Simulation summary

Ge$_{3}$Si$_{5}$ (R3m), uniaxial [0001] strain of +0.8% | HSE12s (remark: without LO-TO splitting) | top optical phonon 507 cm⁻¹
GaAl$_{2}$NP$_{2}$ (P3m1), -1% (0001) biaxial strain | GGA-PBEsol (remark: without LO-TO splitting) | top optical phonon 577 cm⁻¹
Rb$_{4}$Li$_{2}$BiSb (Amm2), uniaxial [001] strain of -1.5% | HSE06 (remark: without LO-TO splitting) | top optical phonon 432 cm⁻¹
ZrNbC$_{2}$ (R3m) | r²SCAN (remark: without LO-TO splitting) | top optical phonon 668 cm⁻¹
TaSe2 (R-3m), +1.12% shear strain between [1-100] and [11-20] | rVV10 (remark: without LO-TO splitting) | top optical phonon 251 cm⁻¹
infinite-layer BaCuO$_{2}$ | PBEsol+D4 (remark: without LO-TO splitting) | top optical phonon 450 cm⁻¹
Sr4SbPBr2 (I-4m2) | r²SCAN (remark: without LO-TO splitting) | top optical phonon 255 cm⁻¹
Al$_{4}$Sb$_{3}$As (R-3m) | GGA-PBEsol (remark: without LO-TO splitting) | top optical phonon 278 cm⁻¹
LiC$_{2}$O$_{2}$ (C2/m), -1% (010) biaxial strain | HSE06 (remark: without LO-TO splitting) | top optical phonon 1909 cm⁻¹
Na2Ga2OSe3 (C2), -0.5% uniaxial strain along [010] | GGA-PBEsol (remark: without LO-TO splitting) | top optical phonon 602 cm⁻¹
Ge$_{3}$N$_{4}$ (I-43d) | r²SCAN (remark: without LO-TO splitting) | top optical phonon 854 cm⁻¹ [expt.: Ge3N4 (Fd-3m): highest zone-centre phonon = 856 cm⁻¹ (powder, Raman spectroscopy)]
Ag2HfSeTe2 (Cmc21) | GGA-PBEsol (remark: without LO-TO splitting) | top optical phonon 222 cm⁻¹
CaLaRuCu (Amm2) | r²SCAN (remark: without LO-TO splitting) | top optical phonon 196 cm⁻¹
Mn2FeNi (Pmm2) | LDA (remark: without LO-TO splitting) | top optical phonon 346 cm⁻¹
ZnP$_{2}$ (P6$_{3}$/mmc) | GGA-PBEsol (remark: without LO-TO splitting) | top optical phonon 398 cm⁻¹
Y$_{2}$Ru$_{2}$Zn (Immm) | r²SCAN (remark: without LO-TO splitting) | top optical phonon 210 cm⁻¹
Lu2O2Te (P-3m1), +0.5% biaxial strain in the (10-10) plane | PET-OMat-S (machine-learned potential) (remark: without LO-TO splitting) | top optical phonon 459 cm⁻¹
kesterite CZGeS (I-4, tetragonal), (110) in-plane biaxial strain of -1.5% | r²SCAN (remark: without LO-TO splitting) | top optical phonon 378 cm⁻¹
wurtzite CdTe, under an applied pressure of 8 GPa | Stillinger-Weber (force field) (remark: without LO-TO splitting) | top optical phonon 202 cm⁻¹ [expt.: CdTe (F-43m) at ambient pressure: highest zone-centre phonon = 141 cm⁻¹ (Raman scattering)]
Cu$_{4}$Zn$_{2}$Sn$_{2}$Se$_{7}$S (P1), under an applied pressure of 1.5 GPa | GGA-PBEsol (remark: without LO-TO splitting) | top optical phonon 316 cm⁻¹
CsLi$_{2}$N (P1) | GGA-PBEsol (remark: without LO-TO splitting) | top optical phonon 698 cm⁻¹
Li$_{2}$RbPS$_{4}$ (I-42m) | SOGGA (remark: without LO-TO splitting) | top optical phonon 538 cm⁻¹
BaLaZn$_{2}$Si$_{2}$ (P-3m1), -1% (0001) biaxial strain | r²SCAN (remark: without LO-TO splitting) | top optical phonon 313 cm⁻¹
In$_{4}$GaAs$_{4}$Sb (I-4m2), +0.75% (001) biaxial strain | GGA-PBEsol (remark: without LO-TO splitting) | top optical phonon 230 cm⁻¹